Calculated properties

crystal; symmetry; system; lab value; method; remark; result
Al3In5P2As2Sb4; Cm, monoclinic; -; -; GGA-PBEsol; -; formation energy referenced to the Pm phases of In4PAsSb2 and Al4PAsSb2 19.17 meV per atom
In3GaTe2Se2; P3m1; Cd substituting for In (next to 1 In and 3 Te), 1 in 12; -; PBE+D3(BJ); doubtful; "net magnetic moment of the simulation cell (spin only) 0.216 μB; highest spin magnetic moment among all atomic sites 0.007 μB"
Ca4P2O; I4/mmm; (100) surface, 11.3 Å film; -; GGA-PBEsol; doubtful: it includes the strain energy of another functional's geometry; γ_surf 0.96 J/m^2
NiAuSn6Bi2; C2; -; -; optB86b-vdW; -; DOS near E_F (about ±0.4 eV) 0.464 states/eV per atom
NbSeTe; P-3m1; sheet, 5 layers; -; PBE+rVV10L; -; DOS near E_F (about ±0.2 eV) 1.003 states/eV per atom
HfNbC2 (11-20) surface; R-3m, rhombohedral; slab thickness = 6.4 Å; -; GGA-PBE; -; "average nearest-neighbor distance ⟨d_NN⟩ 2.115 Å; film thickness measured between the outermost atomic centers 4.744 Å; shortest interatomic distance 2.054 Å"
TaTi3Si3Ge; Pmm2, orthorhombic; neutral Ta on the Ge site, pure-element reservoirs, 32-atom supercell; -; PET-OMat-S (machine-learned potential); -; E_f 0.51 eV
CrPtTe2 (11-20) surface; P-3m1, trigonal; slab thickness = 4.2 Å; -; LDA; doubtful; DOS spin polarization near E_F 22.61 %
MgGeN2 (11-20) surface; P3m1, trigonal; slab thickness = 6.4 Å; MgGeN2 (Pna21): band gap = 4.28 eV (film, optical transmittance); GGA-PBEsol; -; theoretical band gap E_g 1.06 eV
AgAlSb4O12; P2/m, monoclinic; Sb-site Sn (site 2 of 2), doped with 12.5% tin; -; GGA-PBEsol; -; DOS near E_F (about ±0.4 eV) 0.126 states/eV per atom
TaSi2; P3_212, trigonal; Si-site Al, 1/18 substitution; -; GGA-PBEsol; -; DOS near E_F (about ±0.4 eV) 0.298 states/eV per atom
NiAg2Al3; P4/mmm; (110) surface, 8.4 Å film; -; LDA; -; workfunction 4.63 eV
ZnS; -; (10-10) film, about 13 Å thick, with O for the outermost S; -; HSE06@PBE; -; theoretical smallest valence-to-conduction band gap at the same k-point 2.723 eV
Al2GaB3N3P3; P31m; (10-10) surface, 9.6 Å film; -; PBE+D3(BJ); -; CBM depth below vacuum 3.60 eV
TaNbO5; P2/m, monoclinic; -; -; r²SCAN; doubtful; cell parameter a 5.579 Å
NbW2S6; Cm, monoclinic; 2D form, 2L; -; r2SCAN+rVV10; -; workfunction 5.98 eV